Simulation summary

* UGa2 in P6/mmm, No. 191: PBEsol (remark: doubtful: the cell's symmetry or starting geometry may have kept it from a lower structure) total magnetic moment per atom 0.68 μB/atom; vs expt.: saturation moment per atom = 0.903 μB (AlB2 type, single crystal, 4.2 K)
* Cs2MnF4 in I4/mmm, No. 139: HSE06 K_0 32 GPa
* CTAS (Ca3Al3Si2TaO14): MACE-MPA-0 (machine-learned potential) G_H 43.17 GPa, Young's modulus E in the Hill approximation 113.3 GPa, C11 142.7 GPa, C12 66.78 GPa, C13 71.20 GPa, C33 219.3 GPa
* Ag2Sn2SiGeSe8 in C2, No. 5, biaxial ε_∥ = -2%, (010) plane: CHGNet 0.3.0 (machine-learned potential) (remark: doubtful: it relaxed to a cell whose proportions differ from the given one's by over 8%) volume per atom 28.0 Å³ per atom
* Mn3Fe3PdNi in Cmcm, at 4.5 GPa: MS-B86bl density of states N(E) averaged over approximately E_F ± 0.4 eV 0.743 states/eV per atom, spin polarization around the Fermi energy 32.31 %, largest local magnetic moment (spin contribution) 3.274 Bohr magnetons
* BaSrCl4 in P4/mmm, No. 123, biaxial ε_∥ = +1.6%, (110) plane: HSE06 calculated band-gap energy 6.29 eV
* ZnIn2GeO6 in R3, No. 146, -2.4% [0001] uniaxial strain: HSE06 mean transverse strain ε_trans 0.416 %
* CoPtBr6 in C2/m, No. 12, NM calculation: r²SCAN+rVV10 volume per atom 26.6 Å³ per atom
* CClN in I4mm: DD-PBE0 calculated E_g (direct) 10.06 eV
* Ga4NP2As in Cm, -3% uniaxial strain along [001]: r2SCAN strain energy 8.098 meV atom⁻¹, uniaxial stress (tension positive) -4.652 GPa
* Ca2Au2Cd3 in C2/m, No. 12, same cell size and shape as Ca2Au2Ag3: PBEsol density of states N(E) averaged over approximately E_F ± 0.2 eV 0.430 states/eV per atom
* Ca2FePbO6 in I4/m, No. 87: vdW-DF-cx (remark: not the ground state) total magnetic moment per atom 0.25 μB/atom
* CaRhP in P42/mmc: SevenNet-l3i5 (machine-learned potential) C11 202.5 GPa, C12 17.21 GPa, C13 18.47 GPa, C33 32.50 GPa, C44 -10.34 GPa
* Ba3Nb2TiO9 in P-3m1, No. 164: r2SCAN enthalpy of formation -3.28 eV atom⁻¹
* FeB2 in R-3m, No. 166: PBEsol volume per atom 7.5 Å³ per atom; vs expt.: FeB2 (P6/mmm): volume = 8.12 Å³/atom (diffraction)
* NbMnIrAl in F-43m: HSE06 (remark: doubtful) calculated band-gap energy 0.75 eV
* LaCoAlGa in Cmc21: PBEsol enthalpy of formation -0.51 eV atom⁻¹
* CeRuSbO in P4/nmm, No. 129: MS1 calculated band-gap energy 0.00 eV
* TaNb2WTe8 in Imm2: HSE06 (remark: doubtful: it includes the strain energy of another functional's geometry) enthalpy of formation -0.38 eV atom⁻¹
* WMoO6 in P3m1, P3m1 order with 33% unlike pairs: PBEsol enthalpy of formation -2.08 eV atom⁻¹
* MgTiAu4 in Cmmm: MS-PBEl volume per atom 16.8 Å³ per atom
* Ru6Ag6CuNi3 in Fmm2, +4.5% shear strain between [001] and [100]: HSE06 density of states N(E) averaged over approximately E_F ± 0.4 eV 0.594 states/eV per atom
* Hg3Zn5S6Se2 in P3m1, No. 156, biaxial ε_∥ = -1.6%, (0001) plane: MACE-MPA-0 (machine-learned potential) volume per atom 22.9 Å³ per atom
* Cs2HfF6 in Fm-3m, No. 225: SevenNet-0 (machine-learned potential) (remark: without LO-TO splitting) top zone-centre optical mode 570 cm^-1
* C14H8CuN6O2 in P-1, No. 2, at 3 gigapascals: HSE06+D3(BJ) calculated band-gap energy 2.44 eV
* Na3AlF6 in I4/mmm, No. 139, at 10 gigapascals: PBEsol (remark: doubtful) hole conductivity effective mass (directional harmonic mean) 4.679 mₑ
* Sn2Pb3S2Se3 in R3m, No. 160: PBEsol volume per atom 26.5 Å³ per atom
* Hf2CS MAX phase in P6_3/mmc, No. 194: PET-MAD-S 1.6 (machine-learned potential) volume per atom 14.9 Å³ per atom
* PdAg in P2_1/m, No. 11: optB88-vdW calculated band-gap energy 0.00 eV
* Rh3AgCu2Al2 in Pmmm, No. 47: r2SCAN unit-cell parameter a 4.153 Å, lattice constant b 4.254 Å, c-axis length 6.053 Å, mass density 9.279 g/cm^3, average nearest-neighbor distance ⟨d_NN⟩ 2.551 Å, distance from rhodium to the closest atom in its first coordination shell 2.520 Å
* NbW2O6 in P4_2/mnm, No. 136: mBEEF (remark: doubtful: it includes the strain energy of another functional's geometry) enthalpy of formation -2.16 eV atom⁻¹
* CoNiCu5 in Cm: PET-OMat-S (machine-learned potential) lowest zone-center optical phonon frequency (negative if imaginary) 112.8 cm^-1